First-principles data

At the PET-OMAD-S (machine-learned potential) level, IrRhZnAl (P4222) shows a ΔHf of -0.7 eV atom⁻¹.
At the DFT-LDA level, monoclinic AlBPSb (Pm) (remark: doubtful: the k-mesh, or the interpolation on it, may be too coarse) shows a density of states N(E) averaged over approximately EF ± 0.2 eV of 0.110 states/eV per atom.
At the DFT (PBEsol) level, triclinic Ag4B4TeSSe6 (P1) shows a volume per atom of 19 Å^3/atom.
At the r2SCAN meta-GGA level, orthorhombic Mg2Pt4B (Cmmm) (pressurized to 12 GPa) shows a cell parameter a of 4.099 Å, a b-axis length of 11.65 Å, a cell length c of 4.118 Å, a crystallographic density Dx of 14.18 g cm⁻³, a mean nearest-neighbor separation of 2.260 Å and a minimum first-shell distance around B of 2.049 Å.
According to WC, cubic RhIn2 (Fm-3m) has a density of states N(E) averaged over approximately EF ± 0.4 eV of 0.504 states/eV per atom.
According to HSE12+SOC, cubic MgSr (Pm-3m) has a volume per atom of 38 Å^3/atom.
At the HSE06 hybrid DFT level, monoclinic CuCdAlTe3 (Cm) shows a conduction-band effective mass of 0.13 m₀.
According to HSE06+D3, orthorhombic CTe2 (Pbcn) has a theoretical min. direct gap of 1.596 eV and a hole eff. mass (directional harmonic avg.) of 0.490 m₀.
At the r2SCAN meta-GGA level, kesterite Cu2ZnSnSe4 (I-4) (-1% [100] uniaxial strain) (remark: doubtful: the gap is so narrow that the bands may be crossed or inverted) shows a theoretical electronic band gap of 0.1 eV. In experiments on unstrained Cu2ZnSnSe4 (kesterite, I-4), the band gap is 0.96 eV (direct, at zone centre, optical absorption).
According to MACE-MPA-0 (machine-learned potential), hexagonal HfNb6P4 (P-6m2) has a volume per atom of 16 Å^3/atom.
At the HSE06 hybrid DFT level, tetragonal Co2Cu (I4/mcm) shows a density of states N(E) averaged over approximately EF ± 0.2 eV of 0.262 states/eV per atom, a near-EF spin polarization of -4.07 % and a highest spin moment of any atom of 2.172 μB.
At the TASK level, rhombohedral CrGaB2O6 (R-3) (↑↑ spin arrangement) shows a net magnetization of 0.3 μB/atom.
According to DFT-LDA, LiCoCl3 (Cmc21) (spins ferromagnetic) (remark: doubtful: it includes the strain energy of another functional's geometry) has a ΔHf of -1.1 eV atom⁻¹.
According to MACE-MPA-0 (machine-learned potential), cubic CsYbBr3 (Pm-3m) has an isotropic shear modulus μ (Hill approximation) of 13.28 GPa, an aggregate Young's modulus Y (VRH) of 33.46 GPa, a C11 of 44.44 GPa, a C12 of 12.57 GPa, a C44 of 11.76 GPa and a Poisson's ratio (Hill) of 0.260.
At the r2SCAN meta-GGA level, monoclinic K4Pt2Te3Se (Cm) (ε_biax = +1.6% in the (100) plane) shows a hole eff. mass (directional harmonic avg.) of 1.427 m₀, an E_strain of 3.202 meV/atom and a mean biaxial stress (tension positive) of 1.030 GPa.
At the optPBE-vdW level, epsilon-Cu3Sn (Pmmn) (+4.5% [010]/[100] shear strain) shows a density of states N(E) averaged over approximately EF ± 0.2 eV of 0.275 states/eV per atom, an E_strain of 4.960 meV/atom and a τ_shear of 2.274 GPa.
At the PET-OMat-S (machine-learned potential) level, tetragonal La3Sc2In2N7 (I4/mmm) shows a volume per atom of 15 Å^3/atom.
According to DFT (PBEsol), tetragonal MgCoSn (P4/nmm) has a volume per atom of 18 Å^3/atom.
According to r2SCAN meta-GGA, orthorhombic FePt5 (Cmmm) (ferromagnetic configuration) has a net magnetization of 0.9 μB/atom.
At the rev-vdW-DF2 level, montroydite (HgO) (Pnma) shows a volume per atom of 17 Å^3/atom. In experiments on it, the volume is 16.07 Å³/atom (diffraction).
At the HSE06 hybrid DFT level, orthorhombic InGa4P4Sb (Imm2) (ε_biax = -2% in the (001) plane) shows a volume per atom of 22 Å^3/atom.
According to DFT (PBEsol), Ta2W3TiC6 (P4mm) has a density of states N(E) averaged over approximately EF ± 0.4 eV of 0.389 states/eV per atom.
At the PET-OMat-S (machine-learned potential) level, B4N2PSb (R3m) (remark: doubtful: it includes the strain energy of another functional's geometry) shows a ΔHf of 0.1 eV atom⁻¹.
According to r2SCAN meta-GGA, Fe3Cu4 (R3) has a crystallographic density Dx of 8.472 g cm⁻³, a mean nearest-neighbor separation of 2.511 Å, a cell parameter a of 6.713 Å, a cell length c of 6.354 Å and an average nearest-neighbor distance at the 12-coordinate Cu site of 2.556 Å.